DFT results

With GGA-PBE, we obtain for monoclinic NbGeO4 (Pc, #7) (lattice fixed to that of NbZrO4) an electronic density of states near the Fermi level (within about 0.4 eV) of 0.275 states/eV per atom.

Calculations on NaCl-type scandium monoarsenide with BLYP yield a Poisson's ratio (Hill) of 0.231, a longitudinal wave speed cL in a polycrystal of 5.640 km/s, a speed of sound (shear waves, polycrystal) of 3.335 km/s and a θD from the mean sound velocity of 395.1 K.

With AM05, we obtain for NbMn2Al (Fm-3m) a formation enthalpy of -0.27 eV/atom.

With GGA-PBE, we obtain for akimotoite (MgSiO3) (R-3) a calculated E_gap of 5.81 eV. In the lab, MgSiO3 (enstatite, Pbca) shows a band gap of 8.8 eV (300 K, normal-incidence specular reflectance).

With PET-OMat-S (machine-learned potential), we obtain for HfTi3Si4 (Pm) (-1% biaxial strain in the (001) plane) an average volume per atom of 15.4 Å³ per atom.

With GGA-PBE, we obtain for orthorhombic SrRuO3 (monostrontium ruthenate) (Imma, #74) an electronic density of states near the Fermi level (within about 0.2 eV) of 0.389 states/eV per atom, a spin polarization P close to the Fermi level of -52.47 % and a largest local spin magnetic moment μ_spin of 1.068 Bohr magnetons. In the lab, SrRuO3 (perovskite, Pnma) shows an ordered moment of 1.4 μB (for Ru, neutron diffraction).

With PET-MAD-S 1.6 (machine-learned potential), we obtain for trigonal ZrTaNb4N6 (P3m1, #156) an average volume per atom of 10.9 Å³ per atom.

With rigid-ion Morse (force field), we obtain for monoclinic SnGeO4 (P2_1/c, #14) (+1% (001) biaxial strain) a strain energy per atom of 3.005 meV atom⁻¹ and a direction-averaged in-plane stress σip (positive for tension) of 4.447 GPa.

With WC, we obtain for cubic Sr2AlSbO6 (Fm-3m, #225) a harmonic average of the effective mass of holes over crystal directions of 0.927 mₑ.

Calculations on orthorhombic CdIn2Te4 (cadmium indium telluride) (Ama2, #40) with r²SCAN yield an average volume per atom of 36.5 Å³ per atom. Experiment gives CdIn2Te4 (I-4) a volume of 34.10 Å³/atom (diffraction).

With r²SCAN, we obtain for α-zirconium an electronic density of states near the Fermi level (within about 0.2 eV) of 0.851 states/eV per atom and an average vF of 3.756 10⁵ m/s.

With r²SCAN, we obtain for SnGe (Fmmm) (+1.2% shear strain between [100] and [010]) an average nearest-neighbor distance ⟨dNN⟩ of 2.700 angstrom, a shortest Ge–X distance (X in the first shell) of 2.580 angstrom and a d_max from Ge to its first coordination shell of 2.821 angstrom.